AuGeTe [Pbcn], (100) surface; r2SCAN+D4; VBM depth below vacuum: 5.24 eV
tetragonal MgCd2Te3(1 1 6) surface [I-4m2]; r2SCAN+rVV10; surface energy per unit area: 0.41 J/m2
cubic Pd3Al [Pm-3m]; DFT-r2SCAN; shear elastic modulus: 54 GPa; modulus of elasticity: 146 GPa
tetragonal Ba16Zr7MoO32 [P4/mmm]; r2SCAN0; cell volume per atom: 16.6 Å^3/atom
Sr3SbBO3 [P63/mmc]; derived from HSE06, and from the study of self-trapping (r2SCAN, with the carrier's self-interaction removed), with any spin-orbit correction; calculated band gap (including any spin-orbit correction) minus the self-trapped hole level depth: 2.02 eV
orthorhombic LaYO3 [Pnma]; r2SCAN+rVV10; calculated energy gap: 4.97 eV
ScAlO3 perovskite [Pnma]; DFT-r2SCAN; mass density: 4.29 g cm⁻³; E_compound − E_competing phases: 15 meV/atom; E_coh: 6.80 eV/atom [experiment: density = 4.28 g/cm³ (perovskite)]
rutile CrO2 [P4_2/mnm]; DFT-r2SCAN; net spin moment: 0.67 μB/atom [experiment: saturation moment per atom = 0.6667 μB (rutile, powder, 10 K, magnetometry)]
Ti3SnO8 [Cmmm]; DFT-r2SCAN; mass density: 4.99 g cm⁻³; E_compound − E_competing phases: 35 meV/atom; E_coh: 6.26 eV/atom
InB3O6 [C2]; DFT-r2SCAN; mass density: 3.37 g cm⁻³; E_compound − E_competing phases: 43 meV/atom; E_coh: 6.17 eV/atom
tetragonal PtGaSn [P4/nmm]; r2SCAN+rVV10; B0: 122 GPa
triclinic Sr16Sc7GaW8O48 [P-1]; r2SCAN+U; E_f: -3.12 eV/atom
Ti4P3 [I-43d]; DFT-r2SCAN; E_f: -1.25 eV/atom
orthorhombic SmNiZn2(0 4 1) surface [Cmcm], nonmagnetic calculation; DFT-r2SCAN; electron work function: 3.45 eV
monoclinic AlRuO4 [P2_1/c]; DFT-r2SCAN; E_f: -1.98 eV/atom
triclinic La4RuSi5O18 [P1]; DFT-HSE06; calculated smallest direct band-gap energy Eg,dir: 2.72 eV
rhombohedral HgTl6 [R-3]; r2SCAN+rVV10; cell volume per atom: 28.4 Å^3/atom
Cu4TiS4 [I-42m]; r2SCANh; net spin moment: 0.00 μB/atom
Ba2BiTaO6 [C2/m]; r2SCAN+rVV10; E_f: -2.84 eV/atom
MgTeO4 [P21/c]; DFT-r2SCAN; mass density: 5.36 g cm⁻³; E_compound − E_competing phases: -53 meV/atom; E_coh: 4.33 eV/atom
MgTa3Os4 [I4/mmm]; DFT-r2SCAN; mass density: 17.71 g cm⁻³; E_compound − E_competing phases: -14 meV/atom; E_coh: 7.66 eV/atom; total density of states (TDOS) at EF: 0.35 per eV per atom
orthorhombic TiGeSi [Cmcm]; RPA on RPBE's orbitals, for r2SCAN's lowest face; E_surf (RPA): 1.43 J/m2
tetragonal ThRu2Si2 [I4/mmm]; DFT-r2SCAN; shear elastic modulus: 97 GPa; modulus of elasticity: 245 GPa
CsCl-type SrTe [Pm-3m]; DFT-HSE06; calculated smallest direct band-gap energy Eg,dir: 1.06 eV; calculated Eg (with SOC): 1.05 eV [experiment: SrTe (Fm-3m): smallest direct gap = 3.6 eV (optical spectroscopy)]